Computed values

(110) B2 NiMn surface, d_slab = 4.1 Å by vdW-DF2 => DOS near EF (about ±0.2 eV) 0.600 states/eV per atom, spin polarization around the Fermi energy -22.06 %, maximum local spin moment 3.806 μB
(110) Heusler VCo₂Al surface, d_slab = 6.0 Å by r2SCAN (remark: doubtful) => DOS near EF (about ±0.2 eV) 0.614 states/eV per atom, spin polarization around the Fermi energy -26.68 %, maximum local spin moment 1.063 μB
(112̄0) rhombohedral NbSiC₂ surface (No. 160), d_slab = 4.8 Å by r2SCAN+rVV10 => DOS near EF (about ±0.2 eV) 0.237 states/eV per atom
MnP-type FeP (Pnma) by r2SCAN (remark: not the ground state) => DOS near EF (about ±0.2 eV) 0.270 states/eV per atom, spin polarization around the Fermi energy -31.68 %, maximum local spin moment 0.520 μB [expt.: ordered moment 0.37 μB (MnP-type orthorhombic, helimagnetic, for Fe, neutron diffraction)]